First-principles data

formula	space group	system	theory	remark	result	measured
CdHfO3	R3c	-	DFT-r2SCAN	-	G_VRH 80.16 GPa; isotropic Young's modulus in the Voigt–Reuss–Hill (VRH) scheme 210.5 GPa; elastic stiffness coefficient c11 325.9 GPa; elastic stiffness coefficient c12 159.5 GPa; elastic stiffness coefficient c13 130.5 GPa	-
W2MoReS8	P-6m2	strained +3% in shear between [1-100] and [11-20]	rev-vdW-DF2	-	DOS within ~0.4 eV of E_F 0.300 states/eV per atom; E_strained − E_unstrained 3.666 meV atom⁻¹; shear stress σ_s 2.162 GPa	-
ordered MoS1.75Se0.25	Pm	ε_[010] = +1.5%, uniaxial	PBE+D3(BJ)	-	distance from Se to its farthest first-shell neighbor 2.527 angstrom; strain averaged over the two transverse directions -0.280 %	-
ordered Cs0.5Rb0.5AgF3	P4/mmm	67% unlike-species pairs, P4/mmm ordering	DFT-r2SCAN	doubtful: the cells may differ in a second way, such as a distortion that only some of them made, so their differences needn't come from the stated change	DOS within ~0.4 eV of E_F 0.283 states/eV per atom; ΔE vs. I422 order 0.131 meV atom⁻¹	-
MgZn2O3	Cmc2_1	under biaxial strain of +1.5% in the (001) plane	DFT-PBEsol	-	unit-cell parameter a 3.311 angstrom; b 17.09 angstrom; lattice constant c 5.094 angstrom; volumetric mass density 4.680 g cm⁻³; average nearest-neighbor distance 1.981 angstrom; distance from zinc to the closest atom in its first coordination shell 1.981 angstrom	-
Pt3Se2Te4	Cm	-	r²SCAN+D3(BJ)	-	calculated E_g 0.0 eV	-
Sc2GeSnO7	Cm	-	MACE-MPA-0 (machine-learned potential)	without LO-TO splitting	highest phonon wavenumber at q = 0 (without LO–TO splitting) 879 cm^-1	-
CdSe (cadmium selenide)	Fm-3m	-	DFT-PBEsol	-	ν (Hill average) 0.314; longitudinal sound velocity v_l (polycrystalline) 3.986 km/s; transverse elastic wave velocity in the polycrystal 2.074 km/s; θ_D^el 245.2 K	CdSe (P63mc): Poisson's ratio = 0.37, longitudinal speed of sound = 3.68 km/s (polycrystal, 295 K, ultrasonic pulse-echo), transverse speed of sound = 1.54 km/s (300 K), Debye temperature = 181 K
Pb2RuNbO6	P4/mmm	-	DFT-PBE	-	formation energy from the elements -1.6 eV/atom	-
ordered Bi2Se1.5Te1.5	-	free-standing 2D crystal	DFT-HSE06	doubtful	ionization potential (IP) 5.8 eV	-
Sr4V2O9	P63/m	-	PBE+U	-	formation energy from the elements -3.0 eV/atom	-
Zr11VO24	Pmm2	-	DFT-r2SCAN	doubtful: it includes the strain energy of another functional's geometry	formation energy from the elements -3.6 eV/atom	-